Computed values

When MgH₄O₂I₂ [C2/m, monoclinic] is calculated with r²SCAN, the static dielectric constant is 5.7.
We ran DFT-LDA on 2H-GaP (biaxial ε_∥ = +0.75%, (101̄0) plane) and found that its volume is 19.9 Å³/atom. In the lab, unstrained GaP (F-43m) shows a volume of 20.24 Å³/atom (diffraction).
When Zn₂SiO₄ [Cmmm, orthorhombic] is calculated with SevenNet-0 (machine-learned potential), the volume is 10.0 Å³/atom. Experiment gives Zn2SiO4 (R-3) a volume of 12.46 Å³/atom (diffraction).
When Pb₂TlKCl₆ [R3, rhombohedral] is calculated with GGA-PBEsol, the elastic Debye temperature is 118.2 K.
When orthorhombic LaYO3 [Pnma] (+1.2% biaxial strain in the (001) plane) is calculated with r²SCAN (remark: without LO-TO splitting), the highest zone-center phonon frequency is 600 cm-1.
We ran DFT-LDA on ZnSr₂Si [Amm2, orthorhombic] and found that its formation energy is -0.35 eV/atom.
When PbTiTeO6 [P312] is calculated with GGA-PBEsol, the hole mass (harmonic mean over directions) is 0.638 m_e, the shear modulus (Hill average) is 43.01 GPa, the Young's modulus (Hill average) is 113.0 GPa, the elastic constant C11 is 218.2 GPa and the elastic constant C12 is 114.1 GPa.
We ran r²SCAN on GeSi₅ [I4̄m2, tetragonal] (uniaxial strain ε = -0.8% along [001]) and found that its mean transverse strain is 0.214 %.
We ran PET-OMat-S (machine-learned potential) on HgAg₂SiS₄ [I4̄2m, tetragonal] and found that its elastic constant C44 is 23.10 GPa, its Poisson's ratio (Hill average) is 0.346, its longitudinal speed of sound in a polycrystal is 3.938 km/s, its transverse speed of sound in a polycrystal is 1.909 km/s and its elastic Debye temperature is 224.6 K.
We ran OFR2 on Ti₄Nb₃ZrGe₄ [Amm2, orthorhombic] and found that its density of states within about 0.4 eV of the Fermi level is 0.680 states/eV per atom.
We ran r²SCAN on Pb4SeTe3 [P4/mmm] (+1.5% biaxial strain in the (110) plane) and found that its calculated smallest direct gap is 0.692 eV.
We ran PET-MAD-S 1.6 (machine-learned potential) on ordered Hf₀.₅Zr₀.₅Ni₂B₂ [Cmmm, orthorhombic] (strained +1.2% in shear between [001] and [010]) and found that its lowest optical phonon at the zone centre (negative if imaginary) is 136.8 cm⁻¹.
When SrBa₂O₃ [Immm, orthorhombic] (uniaxial strain ε = -3% along [010]) is calculated with HSE, the calculated band gap is 3.25 eV.
We ran r²SCAN on NiRuSr [Imma, orthorhombic] and found that its lowest optical phonon at the zone centre (negative if imaginary) is 43.03 cm⁻¹.
When Ga₂ZnSiP₄ [I4̄2m, tetragonal] is calculated with B3LYP+SOC (remark: without LO-TO splitting), the highest zone-center phonon frequency is 459 cm-1.
We ran r²SCAN on In2GaAl2Sb5 [R3m] (remark: doubtful: the gap is so narrow that the bands may be inverted) and found that its mean electron effective mass is 0.04 m_e.